* Y2Sc4InN7 (space group R3m), +2% biaxial strain in the (11-20) plane: PET-MAD-S 1.6 (machine-learned potential) V/N 12.8 Å3/atom
* defect chalcopyrite CdIn2Te4 (space group I-4): r²SCAN V/N 36.3 Å3/atom; vs experiment: volume 34.10 Å³/atom (diffraction)
* Mo₂Pt₂Cu (space group I4mm, no. 107): RPBE V/N 15.0 Å3/atom
* TaAl₅ (space group R-3c, no. 167), under uniaxial strain of +0.75% in the [0001] direction: DFT-LDA V/N 15.8 Å3/atom